DFT (r2SCAN) run on Mg2Rh4GaGe (#123) finished: bulk modulus B_0 = 179 GPa
r2SCAN+rVV10 run on YScTe (P4/nmm) finished: bulk modulus B_0 = 73 GPa
DFT (r2SCAN) run on Ti4ZnAl5 (#83) finished: bulk modulus B_0 = 118 GPa
DFT (r2SCAN) run on WMnP2 (#194) finished: bulk modulus B_0 = 150 GPa
r2SCAN+rVV10 run on Al3(PO4)2F3·7H2O (P-1) finished: bulk modulus B_0 = 58 GPa
DFT (r2SCAN) run on BaBi2Ga2O7 (C2) finished: bulk modulus B_0 = 39 GPa
r2SCAN+rVV10 run on KAuS (#63) finished: bulk modulus B_0 = 22 GPa
DFT (r2SCAN) run on Zr5N6 (C2/m) finished: bulk modulus B_0 = 219 GPa
DFT (r2SCAN) run on NdCoAsO (P4/nmm) finished: bulk modulus B_0 = 104 GPa [experimental value: bulk modulus = 111.2 GPa (powder, 300 K, synchrotron XRD in a diamond anvil cell to 23.6 GPa)]
r2SCAN+rVV10 run on YAg3Sc2Te6 (#12) finished: bulk modulus B_0 = 57 GPa
r2SCAN+U run on MgMnP2O7 (#2) finished: bulk modulus B_0 = 121 GPa
DFT (r2SCAN) run on CaV2O6 (#21) finished: bulk modulus B_0 = 52 GPa [experimental value: CaV2O6 (C2/m): bulk modulus = 49.1 GPa (powder, high-pressure synchrotron X-ray diffraction)]